First-principles data

- ordered InP₀.₅As₀.₅ in P4̄m2, no. 115: PET-OMAD-S (machine-learned potential) V/N 26.8 Å3/atom
- trigonal Se in P3221, at 6 GPa: PET-OMAD-S+D3(BJ) (machine-learned potential) V/N 20.2 Å3/atom; vs lab value: Se (P3221) at ambient pressure: volume 27.10 Å³/atom (diffraction)
- ordered In₀.₅Al₀.₅P₀.₅As₀.₅ in P3m1, no. 156, -1.6% (0001) biaxial strain: PET-OMAD-S (machine-learned potential) V/N 23.5 Å3/atom
- ReNiBi in F-43m: DFT (PBEsol) V/N 18.3 Å3/atom